According to LDA (VWN), ordered Cu₅Al₀.₅In₀.₅ (P6̄2m, No. 189) (m/n superlattice, m = 1, n = 1) has a density of states within about 0.4 eV of the Fermi energy of 0.286 states/eV per atom.
According to GGA-PBEsol, SiSe₂ (silicon(IV) selenide) (I4̄2d, No. 122) has a ΔE_f of -0.40 eV atom⁻¹. As measured, SiSe2 (phase not stated) has a formation enthalpy of -177.6 kJ/mol (single crystal, 298.15 K, fluorine combustion calorimetry).
According to PET-OMAD-S (machine-learned potential), HfZrGe₂Se₈ (I4̄, No. 82) has a bulk modulus B_0 of 81 GPa.
At the PET-OMat-S (machine-learned potential) level, FeNi₅ (Cmmm, No. 65) shows a mean atomic volume of 10.9 A^3/atom.
According to PET-MAD-S 1.6 (machine-learned potential), BaLaCuSe3 (P21/m) has a bulk modulus B_0 of 43 GPa.
At the r²SCAN level, Sc4InGaS2 (P-6m2) (1 + 1 superlattice) shows a ΔE_f of -1.34 eV atom⁻¹.
According to RPA@r2SCAN, ZrNi2Si2 (I4/mmm) has a ΔE_f of -0.75 eV atom⁻¹.
According to optB86b-vdW, ordered ZrTe₀.₅Se₀.₅ (Pmc2₁, No. 26) (remark: doubtful: it includes the strain energy of another functional's geometry) has a ΔE_f of -1.08 eV atom⁻¹.
At the GGA-PBEsol level, MnAl₂Ge (P6₃/mmc, No. 194) shows a density of states within about 0.4 eV of the Fermi energy of 0.537 states/eV per atom.
According to HSE, AuAlSn (P42/mmc) (1 + 1 superlattice) has a computed band gap of 0.00 eV.
According to HSE, TaFe₂Ni₂Zn (Imm2, No. 44) (m/n superlattice, m = 1, n = 1) has a net magnetic moment μ of 1.08 Bohr magnetons per atom.
According to GGA-PBEsol, ordered TiSe₀.₅S₀.₅ (P6̄m2, No. 187) (m/n superlattice, m = 3, n = 3) has a density of states within about 0.4 eV of the Fermi energy of 0.338 states/eV per atom.
At the r²SCAN level, BaScN3 (Pm-3m) shows a calculated density of 4.756 g/cm3, an average distance from each atom to its closest neighbor of 2.316 angstrom, a cell parameter a of 4.278 angstrom and an average distance d_avg from Sc to the 6 nearest atoms of 2.139 angstrom.
At the GLLB-SC level, PNBr₂ (Cmc2₁, No. 36) shows a direction-averaged hole mass m_h (harmonic mean) of 2.275 m_0.
According to PET-OMat-S (machine-learned potential), TiVN2 (R-3m) (4 + 4 superlattice) has a ΔE_f of -1.40 eV atom⁻¹.
According to rVV10, a sheet of Mn2SSe2 (two layers, turned 180°, Se over Se) has a net magnetic moment μ of 1.55 Bohr magnetons per atom.
According to GGA-PBEsol, Cs₂CAs₂ (C2/m, No. 12) has a ΔE_f of 0.02 eV atom⁻¹.
According to OFR2, hexagonal neodymium sesquioxide has a net magnetic moment μ of 1.20 Bohr magnetons per atom.
At the HSE level, Sr₄Hg₃Ga (Pmm2, No. 25) shows a mean atomic volume of 33.6 A^3/atom.
According to WC, Ca4CdSnPb (R3m) (1 + 1 superlattice) has a mean atomic volume of 30.8 A^3/atom.
At the r2SCAN+D3(BJ) level, Nb2Pd3Pt3 (Pmmm) (1 + 1 superlattice) shows a mean atomic volume of 15.2 A^3/atom.
At the r2SCAN+rVV10 level, CsCdBr3 (P63/mmc) shows a mean atomic volume of 33.6 A^3/atom. As measured, CsCdBr3 (P63mc) has a volume of 34.87 Å³/atom (293 K, diffraction).
At the HSE level, Ba₂Co₃Rh₃Pb₄ (P6/mmm, No. 191) (m/n superlattice, m = 2, n = 2) (remark: doubtful) shows a mean atomic volume of 23.0 A^3/atom.
According to BLYP, Y₁₀BC (P2/m, No. 10) (m/n superlattice, m = 1, n = 1) has a density of states within about 0.4 eV of the Fermi energy of 1.409 states/eV per atom.